Computed values

Sr$_{2}$TiMnTe$_{6}$ [P-3m1, trigonal] was studied in DFT-PBEsol, where its formation energy per atom equals -0.78 eV per atom.
Within DFT-PBEsol, Be2RuPt [P4/mmm] (at 2 GPa) is found to have an average DOS within approximately ±0.2 eV of the Fermi level of 0.586 states/eV per atom.
Within DFT-PBE, Zr$_{3}$P$_{2}$S$_{3}$ [P-62m, hexagonal] is found to have an average volume per atom of 19.9 Å³/atom.
NaO [Immm] (-3.6% biaxial strain in the (010) plane, other dimensions held) was studied in HSE06@PBE, where its computed band gap E$_{g}$ equals 3.91 eV.
MgZn$_{5}$Bi$_{4}$ [P-42m, tetragonal] was studied in PET-OMat-S (machine-learned potential), where its average volume per atom equals 29.5 Å³/atom.
Y$_{4}$PTe$_{3}$ [Pm-3m, cubic] was studied in optB88-vdW, where its formation energy per atom equals -1.44 eV per atom.
Within DFT-PBE, MgGeO3 [C2/m] (+1.5% uniaxial strain along [100]) is found to have a computed lowest direct bandgap of 2.804 eV. In experiments on unstrained MgGeO3 (Pbca), the optical gap is 5.68 eV (polycrystal, 295 K, diffuse reflectance).
PbGe$_{2}$SnTe$_{5}$ [P3m1, trigonal] (P3m1 order with 30% unlike pairs) was studied in PET-MAD-S 1.6 (machine-learned potential) (remark: doubtful: it includes the strain energy of another functional's geometry), where its formation energy per atom equals -0.17 eV per atom.
Al$_{3}$GaSb$_{2}$As$_{2}$ [Cmm2, orthorhombic] (+1.2% biaxial strain in the (001) plane) was studied in HSE06@PBE, where its computed band gap E$_{g}$ equals 1.03 eV.
An atomically thin sheet of MoWTe$_{4}$ was studied in DFT-PBE, where its computed lowest direct bandgap equals 1.199 eV.
Within PBE+D3(BJ), WSnS$_{4}$ [Pmma, orthorhombic] (+1% uniaxial strain along [010], other dimensions held) is found to have an E(ε) − E(0) of 0.958 meV per atom and an applied uniaxial stress (σ > 0 for tension) of 1.401 GPa.
Within DFT-PBEsol, In2AlAs3 [Pm] is found to have a formation energy per atom of -0.26 eV per atom.
CdCo$_{2}$O$_{3}$ [C2/m, monoclinic] (+2% biaxial strain in the (001) plane) was studied in DFT-PBE, where its longest Cd bond length in the first coordination shell equals 2.384 Å and its out-of-plane strain ε$_{⊥}$ for the (001) orientation equals -2.272 %.
Within DFT-PBE, TiAlCo4 [F-43m] is found to have an average volume per atom of 12.1 Å³/atom.
Within DFT-PBEsol, In$_{4}$Te$_{2}$SeS [Fmm2, orthorhombic] (+1% biaxial strain in the (010) plane) is found to have a lattice parameter along the a axis of 6.950 Å, a lattice constant b of 11.31 Å, a unit-cell parameter c of 11.61 Å, a volumetric mass density of 6.012 g/cm^3, a mean nearest-neighbour (NN) spacing of 2.826 Å and a d$_{min}$(Se–first shell) of 2.641 Å.
Within MACE-MPA-0 (machine-learned potential), Pb$_{2}$GaSbO$_{6}$ [P4/mmm, tetragonal] (remark: without LO-TO splitting) is found to have a top zone-centre optical mode of 675 cm^-1.
Within PET-OMat-S (machine-learned potential), ZrTaSiGe [Pmm2, orthorhombic] (-0.5% biaxial strain in the (010) plane) is found to have an average volume per atom of 17.5 Å³/atom.
An atomically thin sheet of vanadium diselenide (+1% uniaxial strain along a shortest lattice vector) was studied in DFT-PBEsol (remark: not the ground state), where its WF equals 5.05 eV.
Within MACE-MPA-0 (machine-learned potential), SnSiGe2 [R3m] (+2.4% biaxial strain in the (0001) plane, other dimensions held) is found to have an E(ε) − E(0) of 11.41 meV per atom and a mean in-plane stress (negative in compression) of 2.802 GPa.
Within DFT-PBEsol, SrMgTi2O6 [P4mm] is found to have an average volume per atom of 12.1 Å³/atom.
rocksalt hafnium mononitride was studied in DFT-PBEsol, where its average DOS within approximately ±0.2 eV of the Fermi level equals 0.312 states/eV per atom and its average v$_{F}$ equals 10.72 10⁵ m/s.
InAl$_{3}$P$_{4}$ [R3m, rhombohedral] (+1.5% biaxial strain in the (10-10) plane, other dimensions held) was studied in mBJ, where its hole effective mass (harmonic mean over directions) equals 0.427 m_e.
alpha-lithium nitride (+1% uniaxial strain along [0001]) was studied in DFT-PBEsol, where its ⟨ε$_{⊥}$⟩ equals -0.044 %.
Within WC, tetragonal tungsten disilicide [I4/mmm, tetragonal] (-0.75% uniaxial strain along [100]) is found to have a computed band gap E$_{g}$ of 0.00 eV. In the lab, WSi2 (hexagonal, P6222) shows a band gap of 0.4 eV (film, from temperature dependence of resistivity, resistivity versus temperature).